Simulation summary

elpasolite caesium silver indium chloride, pressurized to 2 GPa by revPBE → calculated E_gap 1.10 eV
marcasite iron ditelluride (space group Pnnm), -1% strain applied along the [010] axis by PET-OMat-S (machine-learned potential) → atomic volume 21.1 A^3/atom [observed: unstrained FeTe2 (Pnnm): volume = 21.44 Å³/atom (diffraction)]
germanium monophosphide (GeP), 2D sheet, ε_biax = +1.2% in plane by PW91 → ionisation energy 5.65 eV
Sc3Si6N11 (space group P4bm) by GGA-PBEsol → atomic volume 11.3 A^3/atom
Pb2GeSi5 (space group Cmm2), +0.8% strain applied along the [001] axis by GGA-PBE (remark: doubtful) → density of states within about 0.2 eV of the Fermi energy 0.076 states/eV per atom
fcc cadmium metal, pressurized to 8 GPa by PBEsol+D3(BJ) → calculated E_gap 0.00 eV [observed: Cd (P63/mmc) at ambient pressure: band gap = 0 eV (a metal, no gap)]
hcp cobalt metal, pressurized to 20 GPa by r²SCAN → net magnetic moment μ 1.68 μB/atom [observed: Co (P63/mmc) at ambient pressure: saturation moment per atom = 1.72 μB (bulk)]
Rb2AgInCl6 double perovskite (space group Fm-3m), -0.5% equibiaxial strain in (001) by r²SCAN → ρ 3.595 g/cm3, mean distance to the closest neighbouring atom 2.763 Å, minimum distance from Rb to its nearest neighbors 3.662 Å, largest Rb–ligand distance in the first coordination shell 3.678 Å, strain along the (001) plane normal 0.400 %
PtNiGeSi (space group Pmn21), strained +2.25% in shear between [100] and [010] by DFT-LDA (remark: doubtful: it includes the strain energy of another functional's geometry) → energy difference ΔE with respect to the unstrained lattice 1.702 meV/atom
TiSiC2 (space group R3m), +1.6% strain applied along the [0001] axis by GGA-PBEsol (remark: doubtful) → electron effective mass 0.79 mₑ
NiAl5 (space group R-3c) by MACE-MPA-0 (machine-learned potential) → min. optical phonon freq. at Γ (imag. as negative) 42.78 cm-1
ZrTaTi2Si4 (space group Pmmm), at 4 GPa by r²SCAN → density of states within about 0.2 eV of the Fermi energy 0.485 states/eV per atom